formula, space group, case, method, result, experimental value
rhombohedral Hg₂Zn₅S₆Te, "R3m, #160", -, r2SCAN, cell parameter a 3.978 angstrom; unit cell dimension c 69.08 angstrom, -
monoclinic zinc molybdate, "P2/c, #13", "Ta_Mo defect, substitution level 1/4", r2SCAN, cell parameter a 4.670 angstrom; b-axis lattice constant 5.729 angstrom; unit cell dimension c 4.912 angstrom; ⟨d⟩ from the doped site to its 4 NNs 1.920 angstrom; change in cell volume per atom 0.487 %, -
CrB-type scandium monosilicide, -, -, r2SCAN, cell parameter a 3.992 angstrom; b-axis lattice constant 9.894 angstrom; unit cell dimension c 3.662 angstrom, "a = 3.988, b = 9.882, c = 3.659 Å (powder, experimental cell quoted from ICSD 42946, on the paper's own axes)"
orthorhombic Pd₁₃Ag₃, "Amm2, #38", "Li_Pd defect (site 5 of 7), substitution level 1/26", r2SCAN, cell parameter a 7.785 angstrom; b-axis lattice constant 7.907 angstrom; unit cell dimension c 7.936 angstrom; ⟨d⟩ from the doped site to its 12 NNs 2.754 angstrom; change in cell volume per atom -0.420 %, -